First-principles data

ZrNiRuGa (F-43m)
functional: r2SCAN meta-GGA
log moment slope with log volume: 6.42
hydrostatic bulk modulus: 177 GPa

trigonal Ta2VO6 (No. 162)
functional: r2SCAN+U
volume: 11.8 Å³/atom
measured: Ta2VO6 (P42/mnm): volume = 11.05 Å³/atom (diffraction)

tetragonal Pd2AgAu (No. 139)
functional: r2SCAN meta-GGA
width of hyperbolic range: 0.00 eV
mean interband ε2 from 800 to 2500 nm: 28

orthorhombic Pb5Cu2(CO3)(SO4)3(OH)6 (No. 31)
functional: r2SCAN+U+rVV10
mean Bader charge (Pb): 1.50 e
mean Bader charge (Cu): 1.28 e
mean Bader charge (H): 0.62 e
mean Bader charge (C): 2.37 e
mean Bader charge (S): 4.05 e
mean Bader charge (O): -1.35 e